First-principles data

Compound, Space group, Case, Functional, Remark, Result, experiment
ScPtCo2, P4/mmm, 10 GPa, DFT (r2SCAN), -, density of states N(E) averaged over approximately EF ± 0.2 eV 0.481 states/eV per atom; avg. Fermi velocity vF 3.589 10⁵ m/s; electron spin polarization in an energy window around EF -79.85 %; maximum site-projected spin moment 1.621 μ_B, -
MgCo, P4/mmm, -, PET-OMat-S (machine-learned potential), -, mean atomic volume 14.2 Å^3/atom, MgCo (Fd-3m): volume = 15.57 Å³/atom (diffraction)
CdSnF6, Fm-3m, 16 GPa, DFT (r2SCAN), -, computed minimum direct band gap 4.800 eV, -
Tl3SeCl, C2/m, on the lattice of Tl3SCl, DFT-PBEsol, -, computed band gap 0.00 eV, -
TiNiCuAl, F-43m, at 8 GPa, DFT-PBEsol, -, density of states N(E) averaged over approximately EF ± 0.2 eV 0.487 states/eV per atom; avg. Fermi velocity vF 3.206 10⁵ m/s, -
RuCu3Al4, P4/mmm, -, DFT (LDA), -, density of states N(E) averaged over approximately EF ± 0.2 eV 0.261 states/eV per atom, -
CsBa2TlI6, R3, -, r2SCAN+D4, -, average electron effective mass 1.32 m0, -
BiTaO4, I41/a, -, GAM, -, mean atomic volume 14.2 Å^3/atom, BiTaO4 (Pnna): volume = 13.72 Å³/atom (diffraction)
TiZn2Ge, P4/mmm, -, PET-MAD-S 1.6 (machine-learned potential), -, enthalpy of formation -0.34 eV per atom, -
Y2ZnPt3, R-3m, -, DFT (r2SCAN), -, lowest zone-center optical phonon frequency (negative if imaginary) 43.71 cm^-1, -
Y2In2S, R-3m, under biaxial strain of +2% in the (0001) plane, OFR2, -, density of states N(E) averaged over approximately EF ± 0.2 eV 0.634 states/eV per atom, -
Mg2HfTiAg8, Immm, -, PET-OMAD-S (machine-learned potential), -, enthalpy of formation -0.12 eV per atom, -
γ-Ge2SiN4, -, under biaxial strain of +3% in the (111) plane, PET-OMat-S (machine-learned potential), -, orientation-averaged phonon thermal conductivity at 300 K 22.26 W/m-K; κph(300 K) perpendicular to the c axis 20.91 W/m-K; lattice thermal conductivity in the c direction at 300 K 24.94 W/m-K; orientation-averaged phonon thermal conductivity at 300 K for isotopically pure material 23.26 W/m-K, -
Hf2Au3Rh, P4mm, -, MACE-MPA-0 (machine-learned potential), -, mean atomic volume 18.1 Å^3/atom, -
NbPtAg4, F-43m, -, PET-OMat-S (machine-learned potential), -, lowest zone-center optical phonon frequency (negative if imaginary) -37.89 cm^-1, -
ZnAl4As4S, R3m, -, DFT-PBEsol, -, enthalpy of formation -0.51 eV per atom, -
rock-salt burnt lime, Fm-3m, under biaxial strain of -1% in the (110) plane, DFT-PBEsol, -, mean atomic volume 13.4 Å^3/atom, "unstrained CaO (Fm-3m): volume = 13.92 Å³/atom (300 K, diffraction)"
Sn3Zn2SeSTe3, Cm, -, DFT (r2SCAN), -, mean atomic volume 31.2 Å^3/atom, -
LaIrAu, P-6m2, -, hybrid DFT (HSE06), -, computed band gap 0.00 eV, -
LuAsO4, I41/a, -, r2SCAN+D3(BJ)-ATM, -, mean atomic volume 11.1 Å^3/atom, LuAsO4 (I41/amd): volume = 12.53 Å³/atom (diffraction)
ZrVRu2, P4/mmm, -, HISS, -, computed band gap 0.00 eV, -
Mn4GaAl, Cmmm, under biaxial strain of -3.6% in the (001) plane, PET-OMat-S (machine-learned potential), without LO-TO splitting, highest-frequency Γ mode without LO–TO splitting 417 cm^-1, -
wurtzite zinc monosulfide, P63mc, "(10-10)-plane biaxial strain: +2%, cell clamped out of plane", hybrid DFT (HSE06), -, computed minimum direct band gap 3.190 eV, "unstrained ZnS (2H, P63mc): band gap = 3.91 eV (2 K, gap at Gamma)"
K2ThBr6, P-31m, +1% uniaxial strain along [11-20], HSE06+D3(BJ), without LO-TO splitting, highest-frequency Γ mode without LO–TO splitting 181 cm^-1, -
InScGaY2N5, Cm, -, AK13, doubtful, mh* (harmonic average over directions) 1.424 m0, -
HfTiRuPtSb2, Cc, uniaxially strained by +2.4% along [010], DFT (r2SCAN), doubtful, mean electronic dielectric constant ε∞ 16.94; zero-frequency electronic refractive index (directional average) 4.116, -
Sc4TiVNi6, C2/m, on the lattice of Sc4TiVPd6, DFT-PBEsol, -, lowest zone-center optical phonon frequency (negative if imaginary) -84.22 cm^-1, -
Sr4CaTe5, I4/mmm, -, DFT (r2SCAN), -, mean atomic volume 36.7 Å^3/atom, -
mercury(II) telluride (HgTe), F-43m, -, SOGGA, -, mean atomic volume 34.1 Å^3/atom, volume = 33.70 Å³/atom (diffraction)
RbNaPtC2, P3m1, -, DFT-PBEsol, -, lowest zone-center optical phonon frequency (negative if imaginary) 39.37 cm^-1, -
nickel monoaluminide (NiAl), Pmmn, -, EAM (force field), doubtful: it relaxed to a cell whose proportions differ from the given one's by over 8%, mean atomic volume 13.9 Å^3/atom, NiAl (Pm-3m): volume = 11.96 Å³/atom (diffraction)
ZrTaB4, Immm, -, optB88-vdW, -, enthalpy of formation -0.88 eV per atom, -